- K₂WBr₃Cl₃ (Fmm2, #42): PBE volume per atom 30.4 Å^3/atom
- K2Bi2SnS6 (P-31m): LDA volume per atom 26.3 Å^3/atom
- In₂AlBP₄ (Cm, #8): PBEsol bulk elastic modulus 82 GPa
- PtNi3Al4 (P4/mmm), (110) surface, 6.1 Å film: PET-OMat-S (machine-learned potential) surface energy per unit area 1.40 J m-2
- SiO₂ (Cc, #9), (010)-oriented surface, 8.7 Å slab: HSE06@PBE calculated minimum direct energy gap 3.662 eV; vs experimental value: bulk SiO2 (P42/mnm): optical gap = 8.75 eV (single crystal, 290 K, optical absorption threshold)
- Sn3Si2CGe4 (Imm2), (100) surface, 6.0 Å film: PBE+D3(BJ) vacuum work function 4.41 eV
- SiGe (P1, #1), neutral Va_Ge (site 4 of 4), supercell of 32 atoms: PBEsol mean outward relaxation of the nearest neighbours around the defect -0.387 angstrom, largest atomic shift in the host crystal 0.582 angstrom
- Al2InGaP3As (Cm): SevenNet-0 (machine-learned potential) volume per atom 22.8 Å^3/atom
- 4H-Ag (P63/mmc), (0001) surface, 4.7 Å film: PBE+SOC (remark: doubtful) DOS within ~0.2 eV of EF 0.299 states/eV per atom
- antiperovskite Ca₃PbO: PW91 (remark: doubtful: it includes the strain energy of another functional's geometry) heat of formation -1.60 eV/atom
- K2MgZnF6 (Fm-3m), Tl substituting for Mg, 14.3% Tl: r2SCAN lattice parameter a 8.128 angstrom, mean distance between the dopant and its 6 nearest neighbours 2.274 angstrom, relative change in mean atomic volume 3.834 %
- D023 HfAl₃ (I4/mmm, #139), Ta_Hf, substituted fraction x = 1/10: r2SCAN+SOC (remark: doubtful: it includes the strain energy of another functional's geometry) substitutional energy 0.69 eV
- Hg₅Se₂Te₃ (Imm2, #44), (100)-oriented surface, 4.6 Å slab: revPBE+D3 (remark: doubtful: it includes the strain energy of another functional's geometry) surface energy per unit area 0.33 J m-2
- SnHfS₃ (Pnma, #62), (010)-oriented surface, 5.5 Å slab: LDA ionization potential 5.91 eV
- Fe₂CuNi (P4/mmm, #123), (110)-oriented surface, 7.1 Å slab: vdW-DF-cx net spin moment 1.55 μB/atom
- Rb₅H₄Cl (I4/mmm, #139): PBE lattice parameter a 10.61 angstrom, unit cell dimension c 6.215 angstrom, calculated density 2.217 g/cm3, mean distance to the closest neighbouring atom 2.934 angstrom, shortest interatomic contact 2.891 angstrom
- SnGeSi₄ (Imm2, #44): HSE06@PBE calculated energy gap 0.91 eV
- MoNiSi (F4̄3m, #216): revPBE DOS within ~0.4 eV of EF 1.034 states/eV per atom, spin polarisation of the electronic states near the Fermi level 17.25 %, maximum site-projected spin moment 0.970 Bohr magnetons
- Al₂B₃As₅ (Cm, #8): PET-MAD-S 1.6+D3(BJ) (machine-learned potential) heat of formation -0.13 eV/atom
- Ti₂N₂ClBr (R3m, #160), neutral Va_Ti (site 2 of 2), supercell of 24 atoms: LDA net spin magnetic moment per cell 0.000 Bohr magnetons, maximum site-projected spin moment 0.000 Bohr magnetons
- Pb₅S₄Se (C2/m, #12), (100)-oriented surface, 12.3 Å slab: PW91 (remark: doubtful: it includes the strain energy of another functional's geometry) surface energy per unit area 0.39 J m-2
- Sn₂SeTe (R3̄m, #166), (112̄0)-oriented surface, 8.7 Å slab: PBE E_vac − E_CBM 3.92 eV
- Ti₂WSi₅Ge (C2, #5): r2SCAN Ge–neighbour distance averaged over the 10 closest atoms 2.669 angstrom, Si–neighbour distance averaged over the 10 closest atoms 2.660 angstrom
- Si₂CGe (R3m, #160), (112̄0)-oriented surface, 10.0 Å slab: PBE (remark: doubtful) DOS within ~0.2 eV of EF 0.328 states/eV per atom
- Ga₈Se₇S (Cm, #8), ultrathin sheet, 1 monolayer: PBE+D3(BJ) (remark: doubtful) E_vac − E_CBM 3.86 eV
- SnS (Pnma, #62), (010)-oriented surface, 8.1 Å slab: rVV10 (remark: doubtful: it includes the strain energy of another functional's geometry) surface energy per unit area 0.53 J m-2
- GaAl₅As₅P (Pmm2, #25): PBE static dielectric constant 12.1
- Ba₃SrBi₂ (Immm, #71): PBEsol calculated energy gap 0.00 eV
- Ga₂AlP₃ (Imm2, #44), (100)-oriented surface, 3.9 Å slab: PBE ionization potential 5.62 eV
- MoSeTe (Pnma, #62), ultrathin sheet, 3L: PBE+D3(BJ) cleavage energy 0.63 J m-2
- Al₂NP (P3m1, #156), (112̄0)-oriented surface, 3.5 Å slab: PBE E_vac − E_CBM 3.06 eV
- TiGaO₃ (R3c, #161): PBE net spin moment 0.19 μB/atom